Experimentally, NbS (P63/mmc) at ambient pressure has a volume of 15.42 Å³/atom (diffraction). We ran GGA-PBEsol on NiAs-type niobium monosulfide (P63/mmc) (5 GPa) and found that its volume is 14.8 Å³/atom.
When Y4SeO2 (R-3m) is calculated with r²SCAN, the volume is 19.6 Å³/atom.
Experimentally, C14H14N4O6 (P-1) at ambient pressure has a volume of 9.08 Å³/atom (100 K, diffraction). We ran HSE06+D3 on C14H14N4O6 (P-1) (2 GPa) and found that its volume is 8.2 Å³/atom.
We ran BEEF-vdW on Ni2PtAl5 (Imm2) and found that its volume is 13.8 Å³/atom.
We ran SCAN on SrCaSn2O6 (P4/mmm) and found that its volume is 13.2 Å³/atom.
We ran GGA-PBEsol on SrLaGa8 (C2/m) and found that its volume is 20.2 Å³/atom.
When GeSi2O6 (C222) (-0.8% biaxial strain parallel to (001)) is calculated with rigid-ion Morse (force field), the volume is 14.8 Å³/atom.
When FeCoPd2 (P3m1) is calculated with GGA-PBEsol, the volume is 13.0 Å³/atom.
When Ti3Nb2Cr2 (C2/m) is calculated with MACE-MPA-0 (machine-learned potential), the volume is 15.8 Å³/atom.
When InTeO3H (P-1) is calculated with GGA-PBEsol, the volume is 14.3 Å³/atom.
As measured, unstrained Cr2N (P-31m) has a volume of 9.97 Å³/atom (diffraction). When hexagonal dichromium nitride (+1% strain applied along the [1-100] axis) is calculated with GGA-PBEsol, the volume is 9.4 Å³/atom.
When Zr5Ru4In (P4/mmm) (+2.4% strain applied along the [100] axis) is calculated with mBEEF, the volume is 18.3 Å³/atom.
When In3Ga2BSb6 (P3m1) (-2% biaxial strain in the (11-20) plane) is calculated with GGA-PBEsol, the volume is 28.9 Å³/atom.
When Cd3SeTe2 (P-3m1) is calculated with GGA-PBEsol, the volume is 25.5 Å³/atom.
We ran TM on Ti3Fe4Ga (P4/mmm) (+4.5% biaxial strain parallel to (001)) and found that its volume is 13.1 Å³/atom.
We ran SevenNet-l3i5 (machine-learned potential) on NaBa2Sr2B3N6 (Fmmm) and found that its volume is 16.8 Å³/atom.